DFT results

Compound  Symmetry  System  Method  Remark  Result  experimental value
RuGe2  C2/m  -  r2SCAN  -  V/N 15.6 A^3/atom  -
TiNbN2  R-3m, No. 166  -  MACE-MPA-0 (machine-learned potential)  -  V/N 10.2 A^3/atom  -
α-tellurium dioxide  P41212, No. 92  +1% uniaxial strain along [001]  r2SCAN  -  calculated minimum direct band gap 3.482 eV  unstrained TeO2 (alpha-TeO2 (paratellurite), P41212): smallest direct gap 3.79 eV (powder, diffuse reflectance spectroscopy)
CsRbCa2Bi2  P4mm  -  PBEsol  without LO-TO splitting  highest-frequency Γ mode without LO–TO splitting 184 cm⁻¹  -
TiCoSi  P-62m, No. 189  -3% biaxial strain in the (10-10) plane  PBEsol  -  density of electronic states g(E) within roughly 0.2 eV on either side of the Fermi level 0.788 states/eV per atom; total energy per atom referenced to zero strain 29.34 meV/atom; avg. in-plane stress (+ = tension) -11.98 GPa  -
TaNbC2  C2/m, No. 12  -  PBEsol  -  enthalpy of formation -0.45 eV per atom  -
C4H21NO6  P21/m, No. 11  at 1 GPa  rVV10  doubtful: two programs disagree under rVV10  V/N 7.3 A^3/atom  C4H21NO6 (P21/m) at ambient pressure: volume 8.44 Å³/atom (190 K, diffraction)
La2Ir5PtCd  Cm, No. 8  at 10 GPa  BEEF-vdW  -  V/N 18.8 A^3/atom  -
Y2CoCrO6  R-3, No. 148  -  SevenNet-l3i5 (machine-learned potential)  without LO-TO splitting  highest-frequency Γ mode without LO–TO splitting 559 cm⁻¹  -
BaAgCl6  C2/m, No. 12  -  HSE06  -  calculated band gap Eg 0.00 eV  -
Pb3ZnSe3Te  Pm, No. 6  -  PBEsol  -  electron band mass 0.93 m_0  -
SrCu3Ge4O12  Im-3, No. 204  -  r2SCAN  doubtful: two programs disagree under PBEsol  elastic modulus C11 417.9 GPa; Poisson's ratio νH in the Hill approximation 0.250; isotropic aggregate VP 7.909 km/s  -
CaLi4P2  R-3m  -  DD-RSH-CAM  -  calculated minimum direct band gap 2.915 eV  -
Cr3Fe5  Cmmm  -  mBEEF  doubtful  density of electronic states g(E) within roughly 0.2 eV on either side of the Fermi level 0.816 states/eV per atom; spin polarization ratio near the Fermi energy -38.49 %; largest on-site spin moment 2.332 μB  -
Cd4S3Te  C2/m  -  PBEsol  -  calculated band gap Eg 0.00 eV  -
anatase titanium dioxide  I41/amd, No. 141  +1% biaxial strain in the (001) plane  GFN1-xTB (tight binding)  -  V/N 10.2 A^3/atom  unstrained TiO2 (I41/amd): volume 12.01 Å³/atom (diffraction)